[GFN1-xTB (tight binding)] alpha-silicon nitride (P31c), ε_[0001] = -1.5%, uniaxial (remark: doubtful): hole mass (harmonic mean over directions) = 2.582 m_e
[DFT (r2SCAN)] Sn3GeS8, sheet, +1% uniaxial strain along a shortest lattice vector: electron affinity = 5.50 eV
[DFT (PBEsol)] MgZnGa₄O₈ (F4̄3m): hole mass (harmonic mean over directions) = 2.478 m_e
[DFT (PBE)] MgZnO₂ (R3̄m), ε_[0001] = +1.5%, uniaxial: volume = 10.0 Å³/atom
[PW91] SrCaHfTiO₆ (F4̄3m): theoretical band gap = 2.53 eV
[rigid-ion Morse (force field)] BaSrZr2O6 (P4/mmm), P4/mmm order with 33% unlike pairs: energy relative to the Fm-3m order = -1.759 meV/atom
[PBEsol+D3(BJ)] clinocervantite (antimony tetroxide): volume = 12.5 Å³/atom [experiment: volume = 12.66 Å³/atom (diffraction)]
[SevenNet-0 (machine-learned potential)] Sn3GeSi2N8 (Pm) (remark: without LO-TO splitting): highest zone-center phonon = 900 cm-1
[vdW-DF2] SnSSe, sheet, +1.5% uniaxial strain in its plane, at right angles to a shortest lattice vector (remark: doubtful): electron affinity = 6.19 eV
[Stillinger-Weber (force field)] zinc-blende GaN (F-43m), at 4.5 GPa: volume = 11.2 Å³/atom [experiment: GaN (P63mc) at ambient pressure: volume = 11.52 Å³/atom (diffraction)]
[MACE-MPA-0 (machine-learned potential)] InB₂Sb₃ (Fmm2) (remark: doubtful: it includes the strain energy of another functional's geometry): formation energy = 0.76 eV/atom
[hybrid DFT (HSE06)] LaBO3 (Pnma), at 6 GPa: theoretical smallest direct gap = 6.971 eV
[MACE-MPA-0 (machine-learned potential)] Sc2TaNbO8 (Immm): lowest optical phonon at the zone centre (negative if imaginary) = -90.36 cm⁻¹
[DFT (PBEsol)] InGaSb₂ (P3m1), under biaxial strain of +2% in the (0001) plane, other dimensions fixed (remark: without LO-TO splitting): highest zone-center phonon = 188 cm-1
[DFT (PBE)] Sc2YN3 (Immm) (remark: without LO-TO splitting): highest zone-center phonon = 535 cm-1
[HSE06@PBE] InGa₃Al₂P₂As₄ (P1), uniaxial strain ∥ [100]: +2%, transverse dimensions constant: theoretical band gap = 1.66 eV